According to HSE, Bi1 Mn2 Na3 O6 (C2/m, No. 12) (15 GPa) has a net magnetic moment μ of 0.0 μB per atom.
According to GGA-PBEsol, Al2 Cr1 Ir1 O8 (Cmmm, No. 65) (fixed Sc2IrCrO8 cell) has a net magnetic moment μ of 0.2 μB per atom.
At the r²SCAN level, Ni4 Pt1 Ru1 (C2/m, No. 12) (remark: doubtful: it includes the strain energy of another functional's geometry) shows an E_f of 0.1 eV per atom.
At the HSE level, Hg4 Mg1 Te6 Zn1 (Cm, No. 8) shows a calculated minimum vertical band gap of 0.740 eV.
At the HSE level, Ni3Ga (I4/mmm) shows a density of states within about 0.2 eV of the Fermi energy of 0.467 states/eV per atom and an average Fermi velocity of 4.619 10⁵ m/s.
According to PET-MAD-S 1.6 (machine-learned potential), B6 Hf2 Nb1 (P6/mmm, No. 191) has an atomic volume of 10 Å3/atom.
According to r²SCAN, a 2D slab of S2 W1 (+0.5% in-plane biaxial strain) has a calculated bandgap energy of 1.8 eV.
At the QSGW level, Hf1 K1 O6 Ti1 Y1 (F-43m, No. 216) shows a calculated bandgap energy of 4.9 eV.
At the LDA level, As2 Ga3 P1 (C2/c, No. 15) shows a calculated bandgap energy of 0.0 eV.
According to MACE-MPA-0 (machine-learned potential), N2 O1 Ti3 (C2/m, No. 12) (fixed Ti3C2O cell) has a polycrystalline shear modulus in the Voigt-Reuss-Hill approximation of 103.8 GPa, a polycrystalline Young's modulus (Hill) of 264.4 GPa, a Poisson's ratio (Voigt–Reuss–Hill average) of 0.274, a polycrystalline longitudinal sound velocity of 8.047 km s⁻¹, a transverse wave speed cT in a polycrystalline solid of 4.491 km s⁻¹ and a Debye temperature derived from elastic moduli of 688.9 K.
According to GGA-PBEsol, Pt1 Se4 Sn1 (Imma, No. 74) has an E_f of -0.4 eV per atom.
At the GLLB-SC level, Pb2MgZn3S6 (Pm) (remark: doubtful) shows a CBM effective mass of 0.64 mₑ.
According to r²SCAN, Au4 Hf1 Sc5 (P4/mmm, No. 123) has a bulk modulus B of 104 GPa.
At the GGA-PBEsol level, Lu3 Pb7 (Cmmm, No. 65) shows a lowest q = 0 optical phonon frequency ν_opt (minus sign if imaginary) of 26.92 cm-1.
At the MACE-MPA-0 (machine-learned potential) level, Be3 Cd3 Se1 Te5 (P3m1, No. 156) shows a polycrystalline shear modulus in the Voigt-Reuss-Hill approximation of 19.13 GPa, a polycrystalline Young's modulus (Hill) of 50.74 GPa, a second-order elastic constant C11 of 73.68 GPa, a second-order elastic constant C12 of 33.98 GPa, a second-order elastic constant C13 of 29.86 GPa and a second-order elastic constant C33 of 107.3 GPa.
According to LDA, Ni10 Se4 Si1 Sn1 (Cmmm, No. 65) has a density of states within about 0.4 eV of the Fermi energy of 0.610 states/eV per atom.
According to GGA-PBEsol, MoB (I41/amd) has a density of states within about 0.2 eV of the Fermi energy of 0.327 states/eV per atom.
According to GGA-PBEsol, C1 Hf3 Mg1 (Pm-3m, No. 221) has a calculated bandgap energy of 0.0 eV.
At the GGA-PBEsol level, K9 N1 Te3 (Pm-3m, No. 221) shows an atomic volume of 36 Å3/atom.
According to LDA, Sc2 Si1 Te5 Y3 (C2/m, No. 12) (+1.6% (010) biaxial strain) has a calculated bandgap energy of 0.0 eV.
According to PET-OMat-S (machine-learned potential), Co6 Pd1 Sn4 (P3m1, No. 156) has an atomic volume of 15 Å3/atom.
At the HISS level, Ge2 Mn2 U1 (I4/mmm, No. 139) (+3.6% (001) biaxial strain) shows a net magnetic moment μ of 2.3 μB per atom. As measured, Ge2 Mn2 U1 (I4/mmm) has a net moment of 1.2 μB/atom (roughly, at a low temperature, by pulsed-field magnetisation, on a single crystal).
At the HSE level, Ga1 Mo1 Pt1 (Cmmm, No. 65) (uniaxial strain ε = +2% along [100]) (remark: doubtful: it relaxed to a cell whose proportions differ from the given one's by over 8%) shows an atomic volume of 15 Å3/atom.
At the GGA-PBEsol level, Cu1 Ga1 Hg2 S4 (Ama2, No. 40) shows an E_f of -0.4 eV per atom.